Computed values

In experiments on Cs2O (R-3m), the optical gap is 1.65 eV (an indirect edge, at 4.2 K, by optical absorption). Calculations on anti-CdCl2-type cesium oxide with MS2 yield a calculated energy gap of 1.08 eV.

Calculations on Rb2LiFeF6 (P-3m1) with r2SCAN meta-GGA yield a calculated energy gap of 2.63 eV.

With DFT (PBE), we obtain for BaSrHfNbO6 (F-43m) an atomic volume of 14.1 A^3/atom.

Calculations on CoTlFeO4 (Pnma) with PBE+U yield an atomic volume of 12.4 A^3/atom.

Calculations on GaAl2PAs2 (P3m1) with HSE06 hybrid DFT yield a calculated smallest direct gap of 2.324 eV.

Calculations on double perovskite Ba2YBiO6 with GW (G0W0 from PBEsol) yield a calculated smallest direct gap of 3.907 eV.

Calculations on Gd5Co2In4 (Pbam) with PBE+U yield a maximum spin magnetic moment on a single atom of 7.060 μ_B.

With PET-OMat-S (machine-learned potential), we obtain for In5GaNAs5 (Cm) (+1.5% [001] uniaxial strain) an atomic volume of 26.1 A^3/atom.

Calculations on Mg2GeCo3O6 (P3m1) with DFT (PBE) yield an atomic volume of 10.1 A^3/atom.

With PBE0@PBE, we obtain for W3MoO12 (Amm2) (+1.2% [010] uniaxial strain) a calculated energy gap of 2.59 eV.

Measurements on unstrained GaP (F-43m) find a volume of 20.24 Å³/atom (diffraction). With DFT (PBEsol), we obtain for zinc-blende GaP (F-43m) (+2% uniaxial strain along [110]) an atomic volume of 20.4 A^3/atom.

Calculations on Ca2ScNbO6 (P4/mmm) with r2SCAN meta-GGA (remark: doubtful: it includes the strain energy of another functional's geometry) yield a formation energy from the elements of -3.29 eV/atom.

With HSEsol, we obtain for CdIn4As4O (R3m) a calculated energy gap of 0.00 eV.

With MACE-MPA-0 (machine-learned potential), we obtain for Os2GaP (P21) a lowest zone-center optical phonon frequency (negative if imaginary) of 83.58 cm-1.

With rVV10, we obtain for WZr3S2Se6 (P3m1) a formation energy from the elements of -1.01 eV/atom.

Calculations on a two-dimensional structure of MgMnCl4 with PW91 yield an IP of 6.41 eV.

With rVV10, we obtain for CuSnO2 (P4/nmm) an average DOS within approximately ±0.2 eV of the Fermi level of 0.375 states/eV per atom.

With WC, we obtain for Ti2MnSn (Fm-3m) (remark: doubtful: it includes the strain energy of another functional's geometry) a formation energy from the elements of -0.10 eV/atom.

With HSE06@PBE, we obtain for matlockite-type SrFCl (biaxial ε∥ = +1.2%, (001) plane) a calculated smallest direct gap of 7.378 eV.

Calculations on HfZr3O8 (Amm2) (-1.5% biaxial strain in the (001) plane, other dimensions held) with DFT (PBE) yield a mean NN distance of 2.062 Å, a shortest bond length from Hf to its first coordination sphere of 2.052 Å and a maximum first-shell Hf–neighbour separation r_max of 2.055 Å.

Calculations on SnGe7 (R3) (biaxial ε∥ = +1.2%, (0001) plane) with GFN1-xTB (tight binding) yield an atomic volume of 23.0 A^3/atom.

Calculations on ScGaN2 (P4/mmm) with DFT (PBE) yield a volumetric mass density of 5.470 g cm⁻³, a mean NN distance of 2.207 Å, an a-axis length of 3.121 Å, a lattice constant c of 4.448 Å and an average of the 6 shortest interatomic distances from the Ga site of 2.212 Å.

Calculations on delta′-niobium nitride (P6_3/mmc) (+2% [0001] uniaxial strain) with PET-OMAD-S (machine-learned potential) yield a lowest zone-center optical phonon frequency (negative if imaginary) of 184.7 cm-1.

With DFT (PBE), we obtain for HfSTe (P6_3mc) (remark: doubtful: it includes the strain energy of another functional's geometry) a formation energy from the elements of -1.02 eV/atom.